Simulation summary

| Compound | Space group | System | measured | Theory | Result |
|---|---|---|---|---|---|
| TiNb | Pmm2, orthorhombic | - | - | DFT-PBEsol | bulk modulus B 144 GPa |
| vacancy-ordered double perovskite cesium hexaiodotellurate(IV) | - | - | optical gap 1.59 eV (UV-vis reflectance) | DFT-HSE06 | calculated bandgap energy 2.1 eV |
| monoclinic AgCNS | - | +3% uniaxial strain along [100] | AgCNS (C2/c): band gap 3.4 eV (powder, nanostructure, diffuse reflectance) | evGW0@r2SCAN | calculated bandgap energy 3.9 eV |
| Cu2InGaS4 | I-42m, tetragonal | at 3 GPa | - | DFT-r2SCAN | electron effective mass 0.14 m0 |